Compound & Space group & System & Functional & Result & lab value \\
\hline
CdCoO2 & P-4m2 & +1% uniaxial strain along [110], other dimensions held & GGA-PBEsol & maximum spin magnetic moment on a single atom 2.316 μ_B; strain energy per atom 0.460 meV per atom; tension-positive uniaxial stress 1.415 GPa & - \\
Lu5Ni2Sb & I4/mcm & - & GGA-PBE & maximum spin magnetic moment on a single atom 0.000 μ_B & - \\
EuCd2As2 & P-3m1 & - & DFT-LDA & maximum spin magnetic moment on a single atom 6.761 μ_B & - \\
CoNi₂WO₆ & R3, rhombohedral & at 4 GPa & GGA-PBE & maximum spin magnetic moment on a single atom 2.371 μ_B & - \\
Sr₄CrTaO₈ & Cmmm, orthorhombic & - & PBE+U & maximum spin magnetic moment on a single atom 2.870 μ_B & - \\
K₄CoSb₂ & C222₁, orthorhombic & - & GGA-PBE & maximum spin magnetic moment on a single atom 2.050 μ_B & - \\
CuF2 & Pbca & +1% uniaxial strain along [100], other dimensions held & r2SCAN+rVV10 & maximum spin magnetic moment on a single atom 0.743 μ_B; strain energy per atom 0.452 meV per atom; tension-positive uniaxial stress 1.342 GPa & CuF2 (P21/c): ordered moment 0.75 μB (for Cu, at 1.9 K, by neutron diffraction, on a powder) \\
MgNi₃O₄ & R-3m, rhombohedral & at 1.5 GPa & GGA-PBE & maximum spin magnetic moment on a single atom 1.351 μ_B & - \\